First-principles data

crystal & space group & case & method & remark & result & experiment \\
\hline
cubic perovskite PbCrO3 & Pm-3m & constrained to the PbTiO3 lattice & PBEsol+U & - & mean density of states in a window of roughly ±0.2 eV centred on E_F 0.521 states/eV per atom; electron spin polarization in an energy window around E_F 97.19 %; maximum spin magnetic moment on a single atom 2.579 Bohr magnetons & unstrained PbCrO3 (Pm-3m): ordered moment 1.9 μB (for Cr, neutron diffraction) \\
CuFeBr4 & Cmmm & - & PBEsol & - & mean density of states in a window of roughly ±0.2 eV centred on E_F 0.735 states/eV per atom; electron spin polarization in an energy window around E_F -18.34 % & - \\
AgIn & P-3m1 & - & PBE & doubtful: the k-mesh, or the interpolation on it, may be too coarse & mean density of states in a window of roughly ±0.2 eV centred on E_F 0.411 states/eV per atom; average Fermi velocity 8.654 10⁵ m/s & - \\
Ti2AlN MAX phase & - & - & r2SCAN & - & mean density of states in a window of roughly ±0.2 eV centred on E_F 0.448 states/eV per atom & - \\